Within DFT (PBEsol), Ba2ZrRuO6 in Fm-3m is found to have a ΔE$_{f}$ of -2.66 eV per atom.
Experiment gives AsIn (F-43m) a surface energy of 0.43 J/m² (single crystal, (110) face, indentation). the wurtzite AsIn(11$\bar{2}$0) surface in P6$_{3}$mc, hexagonal (6.5 Å thin film) was studied in MACE-MPA-0+D3(BJ) (machine-learned potential), where its surface formation energy equals 0.64 J/m².
Within SevenNet-0 (machine-learned potential), the Ba$_{3}$P$_{2}$SZn(110) surface in P4/mmm, tetragonal (9.9 Å thin film) is found to have a surface formation energy of 0.27 J/m².
In the lab, NTa (phase not stated) shows a formation enthalpy of -58.2 kcal/mol, or -1.26 eV/atom (298 K). WC-type NTa was studied in DFT (PBEsol), where its ΔE$_{f}$ equals -1.37 eV per atom.
the CoFeNi(100) surface in I4mm, tetragonal (3.7 Å thin film) was studied in revPBE (remark: doubtful: it includes the strain energy of another functional's geometry), where its surface formation energy equals 2.56 J/m².
Within DFT (PBE), B-site Ge (Ge$_{B}$) in BNa$_{2}$O$_{3}$Rb in Pmmn, orthorhombic (1 in every 4 substituted) is found to have a M$_{tot}$ per cell of 1 μB and a largest single-site spin moment (m$_{max}$) of 0.224 μB.
Within WC, the (100) surface of GaPO4 in I-4 (9.9 Å film) is found to have an ionisation energy of 8.47 eV.
A neutral Pb vacancy (V$_{Pb}$) in PbPd$_{2}$Y$_{2}$ in P4/mbm, tetragonal (30-atom host supercell) was studied in DFT (r2SCAN), where its average DOS within approximately ±0.4 eV of the Fermi level equals 0.533 states/eV per atom.
As measured, undoped N4Si3 (cubic spinel, Fd-3m) has a band gap of 4.8 eV (powder, soft X-ray absorption and emission spectroscopy). Within HSE06@PBE, a neutral Si-on-N antisite defect (Si$_{N}$) in willemite-II N$_{4}$Si$_{3}$ (28-atom host supercell) is found to have a computed largest spacing between adjacent energy levels near the Fermi level of 2.051 eV, a computed energy separation between the highest filled and lowest empty states of 1.224 eV, a M$_{tot}$ per cell of 1 μB and a largest single-site spin moment (m$_{max}$) of 0.233 μB.
Within HSE06@PBE, the M'-type O$_{4}$TaY(010) surface (5.5 Å thin film) is found to have an ionisation energy of 8.88 eV.
the HfO$_{4}$V(100) surface in P2$_{1}$, monoclinic (14.4 Å thin film) was studied in PET-OMat-S (machine-learned potential), where its surface formation energy equals 1.20 J/m².
Within DFT-LDA, the Se$_{4}$TeZn$_{5}$(11$\bar{2}$0) surface in R3m, rhombohedral (8.0 Å thin film) is found to have a surface formation energy of 0.46 J/m².
the COSc$_{2}$(10$\bar{1}$0) surface in R$\bar{3}$m, rhombohedral (3.7 Å thin film) was studied in DFT (PBEsol), where its average DOS within approximately ±0.2 eV of the Fermi level equals 0.602 states/eV per atom.
Experimentally, CaSe (Fm-3m) has a = 5.91 Å (host lattice for dilute Eu2+ doping) and a density of 3.77 g/cm³ (B1). rock-salt CaSe in Fm-3m was studied in DFT (PBE), where its lattice parameter a equals 5.963 angstrom, its ρ$_{calc}$ equals 3.729 g cm⁻³, its nearest-neighbor distance averaged over all atoms equals 2.982 angstrom and its shortest nearest-neighbor distance equals 2.982 angstrom.
A neutral Se-on-Sb antisite defect (Se$_{Sb}$) (next to 1 Se and 5 Te) in a sheet of BiSb$_{3}$Se$_{3}$Te$_{3}$ (20-atom host supercell) was studied in DFT (PBEsol) (remark: doubtful), where its M$_{tot}$ per cell equals 0.333 μB and its largest single-site spin moment (m$_{max}$) equals 0.073 μB.
Within DFT (PBEsol), a neutral O interstitial in LaYTa2O8 in P2 (24-atom cell) is found to have a maximum host-atom displacement Δr$_{max}$ of 1.006 angstrom.
A sheet of MgSn5O6 in Cm (2 layers) was studied in DFT-LDA (remark: doubtful), where its ionisation energy equals 5.06 eV.
Within PBE+D3(BJ), HfTiN2Cl2 in P21/m is found to have a ΔE$_{f}$ of -1.78 eV per atom.
Within DFT (r2SCAN), the IrNiSi$_{2}$(100) surface in Pmn2$_{1}$, orthorhombic (6.9 Å thin film) is found to have a vacuum work function of 4.95 eV.
Within DFT (PBEsol), Al$_{2}$Ga in C2/m, monoclinic is found to have a lattice parameter a of 14.74 angstrom, a length of lattice vector b of 2.936 angstrom, a lattice parameter c of 4.844 angstrom, a ρ$_{calc}$ of 4.102 g cm⁻³, a nearest-neighbor distance averaged over all atoms of 2.827 angstrom and a β angle of the conventional unit cell of 107.2 deg.
Within DFT (PBEsol), the O'3-NaNiO$_{2}$(100) surface (10.0 Å thin film) is found to have a surface formation energy of 0.99 J/m².
A nanosheet of As$_{2}$Br$_{2}$HfTi in Pm, monoclinic (number of layers: 1) was studied in PBE+D3(BJ), where its ΔE$_{f}$ equals -0.78 eV per atom.
Within DFT (PBEsol), K-site Rb in tetragonal perovskite KNbO$_3$ (1 in every 8 substituted) is found to have a substitutional energy of 0.36 eV.
Within PET-MAD-S 1.6+D3(BJ) (machine-learned potential), In-site Al (Al$_{In}$) (next to 1 In and 3 Se) in GaIn$_{3}$Se$_{2}$Te$_{2}$ in P3m1, trigonal (1 in every 12 substituted) is found to have a substitutional energy of -0.12 eV.
Within DFT (PBE), A15 GaV$_{3}$ (remark: doubtful) is found to have a net spin moment of 0.19 μB/atom.
Ga2Al3P2As3 in Cm was studied in GFN1-xTB (tight binding), where its bulk modulus B$_{0}$ equals 65 GPa.
Within PET-MAD-S 1.6 (machine-learned potential), a neutral Cl vacancy (V$_{Cl}$) in β-ClIn (24-atom supercell, Cl-rich conditions) is found to have an E$_{form}$ of 3.25 eV.
Within DFT-LDA, the Al$_{6}$CoCu$_{2}$Ni(11$\bar{2}$0) surface in P3m1, trigonal (8.1 Å thin film) is found to have a vacuum work function of 4.74 eV.
Within DFT (PBEsol), Hf$_{6}$O$_{16}$SnZr in Amm2, orthorhombic is found to have a ΔE$_{f}$ of -3.38 eV per atom.
Al$_{3}$InN$_{4}$ in Pm$\bar{3}$m, cubic was studied in revPBE (remark: doubtful: it includes the strain energy of another functional's geometry), where its energy relative to the composition-weighted average of AlN and InN in their Fm$\bar{3}$m forms equals 292.7 meV atom⁻¹.
Experimentally, PbS (Fm-3m) has an ionisation energy of 5 eV (photoemission threshold). The (001) surface of galena (PbS) in Fm-3m (8.8 Å film) was studied in HSE06@PBE, where its ionisation energy equals 4.67 eV.
Within DFT (r2SCAN), Al-site Ge (Ge$_{Al}$) (8-fold site) in Al$_{4}$MnNi$_{3}$ in P4/mmm, tetragonal (25% Ge-doped) is found to have an average DOS within approximately ±0.4 eV of the Fermi level of 0.419 states/eV per atom, a spin polarization P close to the Fermi level of -3.55 %, a M$_{tot}$ per cell of 2.891 μB and a largest single-site spin moment (m$_{max}$) of 3.128 μB.